With HSE06, we obtain for AcAg2BSe4 [I222] a volume of 23.0 A^3/atom.
With HSE12, we obtain for A15 Zr3Sn [Pm-3n] a volume of 22.3 A^3/atom. Measurements on Zr3Sn (Pm-3n) find a volume of 22.31 Å³/atom (diffraction).
Calculations on Ta2Ge [#139] with PBEsol yield a volume of 16.7 A^3/atom.
Calculations on Sn2Ge4Si3C3 [#1] with MACE-MPA-0 (machine-learned potential) yield a volume of 17.7 A^3/atom.
Calculations on Pb3MgS2Se2 [#160] with PBEsol yield a volume of 25.0 A^3/atom.
Calculations on RbMgSbI6 [#149] with PBEsol yield a volume of 44.9 A^3/atom.
Calculations on Fe2CoGa [#216] with HSE06 yield a volume of 12.7 A^3/atom. Experiment gives Fe2CoGa (Fm-3m) a volume of 11.99 Å³/atom (diffraction).
Calculations on Zn4SSe3 [#8] with PBEsol yield a volume of 21.5 A^3/atom.
Calculations on LiGaSi [#194] with PET-MAD-S 1.6 (machine-learned potential) yield a volume of 18.9 A^3/atom. In the lab, LiGaSi (F-43m) shows a volume of 18.83 Å³/atom (diffraction).
With r2SCAN+D3(BJ), we obtain for K2SeO3 [#164] a volume of 18.6 A^3/atom.
With r2SCAN+rVV10, we obtain for PtSBr2 [#11] a volume of 24.8 A^3/atom.
With HSE06, we obtain for MoNb3C2N2 [#156] a volume of 10.7 A^3/atom.
Calculations on chalcopyrite NaPN2 [I-42d] with PET-OMAD-S (machine-learned potential) yield a volume of 10.8 A^3/atom. Experiment gives NaPN2 (I-42d) a volume of 10.78 Å³/atom (diffraction).
Calculations on Hf3STe3Se2 [#1] with r2SCAN+D3(BJ) yield a volume of 28.1 A^3/atom.
Calculations on CsNa2SbSe3S [#8] with PBEsol yield a volume of 31.8 A^3/atom.
With SevenNet-l3i5 (machine-learned potential), we obtain for GaScGe2O7 [#5] a volume of 12.2 A^3/atom.
Calculations on SnS2 [#227] with rev-vdW-DF2 yield a volume of 23.5 A^3/atom.
Calculations on AuSbO4 [#15] with LDA yield a volume of 15.9 A^3/atom.
Calculations on Mo3WN4 [#187] (under uniaxial strain of +1.6% in the [11-20] direction) with PBEsol yield a volume of 10.0 A^3/atom.
Calculations on beta-GaS [#194] (under uniaxial strain of +3% in the [11-20] direction) with LDA yield a volume of 21.0 A^3/atom. In experiments on unstrained GaS (P63/mmc), the volume is 21.57 Å³/atom (diffraction).
Calculations on La4AlGa3 [#8] ((001) biaxial strain, ε = -1%) with r2SCAN yield a volume of 28.2 A^3/atom.
With vdW-DF3-opt2, we obtain for V2CP2 [#12] a volume of 11.5 A^3/atom.
Calculations on LaOs2Al2B [#123] with HSE06 yield a volume of 16.7 A^3/atom.
With PBEsol, we obtain for Cs2CaICl3 [#71] a volume of 39.7 A^3/atom.